First-principles data

With r2SCAN+rVV10, we obtain for CuGe8Se8 (R3m) a volume of 23 Å³/atom. With r²SCAN, we obtain for Ti$_2$ZnN MAX phase a volume of 13 Å³/atom. Calculations on ordered Ga$_{0.5}$Al$_{0.5}$N (P3m1, No. 156) with HSE yield a volume of 11 Å³/atom. With r²SCAN, we obtain for ScAsO$_3$ (Pnma, No. 62) a volume of 12 Å³/atom. Calculations on Tl2WO6 (Aea2) with r²SCAN yield a volume of 13 Å³/atom. With r²SCAN, we obtain for Ni$_2$GaSi$_3$ (Pn$\bar{3}$m, No. 224) a volume of 13 Å³/atom. With r²SCAN, we obtain for In2Hf8N9 (R-3m) a volume of 13 Å³/atom. Calculations on Ta$_2$Au$_2$N (P$\bar{3}$m1, No. 164) with r²SCAN yield a volume of 15 Å³/atom. Calculations on orthorhombic LaYO$_3$ with r2SCAN+rVV10 yield a volume of 15 Å³/atom. Calculations on NaAlSiO$_4$ (I$\bar{4}$, No. 82) with r²SCAN yield a volume of 13 Å³/atom. As measured, NaAlSiO4 (P32) has a volume of 13.44 Å³/atom (300 K, diffraction). With r²SCAN, we obtain for Pr2PdSn6 (Cmmm) a volume of 27 Å³/atom. Calculations on ScCo$_3$B$_2$ (P6/mmm, No. 191) (spin-unpolarized) with r²SCAN yield a volume of 10 Å³/atom. When ScCo3B2 (P6/mmm) is measured, the volume is 10.23 Å³/atom (diffraction). With r2SCAN+rVV10, we obtain for Pd$_{29}$Se$_4$ (P$\bar{4}$2m, No. 111) a volume of 16 Å³/atom. Calculations on AuHf$_{30}$C$_{15}$PBr$_{29}$ (Cm, No. 8) with r²SCAN yield a volume of 21 Å³/atom. With r²SCAN, we obtain for Co2Ir (P-3m1) a volume of 12 Å³/atom. Calculations on Hf$_2$Sn (I4/mmm, No. 139) with r²SCAN yield a volume of 22 Å³/atom. With r²SCAN, we obtain for Mg$_5$CdS$_6$ (C2/m, No. 12) a volume of 18 Å³/atom. Calculations on Mg$_7$Hg$_6$MoTe$_{13}$I (R3, No. 146) with r2SCAN+rVV10 yield a volume of 34 Å³/atom. Calculations on TaNbSi (Pnma, No. 62) with r²SCAN yield a volume of 16 Å³/atom. With r²SCAN, we obtain for Er$_8$Os$_5$Cu$_3$ (P4/mmm, No. 123) a volume of 19 Å³/atom. Calculations on Mn$_5$GaSi (P4/nmm, No. 129) with r²SCAN yield a volume of 13 Å³/atom. Calculations on hexagonal ErCo₃Si₂ (erbium cobalt silicide) (P6₃/mmc) with r²SCAN yield a volume of 13 Å³/atom. Calculations on Cu$_3$Si$_2$AsSe$_4$ (Cm, No. 8) with HSE yield a volume of 21 Å³/atom. With r2SCAN+rVV10, we obtain for Al3AsTe3 (C2221) a volume of 29 Å³/atom. Calculations on LaYB$_2$O$_6$ (P$\bar{1}$, No. 2) with r²SCAN yield a volume of 12 Å³/atom. With r2SCAN+rVV10, we obtain for Cs$_{12}$Ag$_5$BiCuTa$_5$Te$_{20}$Se$_4$ (F222, No. 22) a volume of 39 Å³/atom. With r²SCAN, we obtain for Ti2AlGeSbTe (P-4m2) a volume of 19 Å³/atom. With r2SCANh, we obtain for PdGa$_{15}$RhSn$_7$O$_{40}$ (P1, No. 1) a volume of 12 Å³/atom. Calculations on Sr3Ag5S6 (P31m) with r²SCAN yield a volume of 23 Å³/atom. Calculations on Ta$_9$C$_2$N$_7$ (R$\bar{3}$m, No. 166) with r²SCAN yield a volume of 11 Å³/atom. Calculations on Cu3NiTe8 (R-3) with r²SCAN yield a volume of 24 Å³/atom. Calculations on W$_7$S$_{30}$ (P1, No. 1) with HSE06+D3 yield a volume of 22 Å³/atom.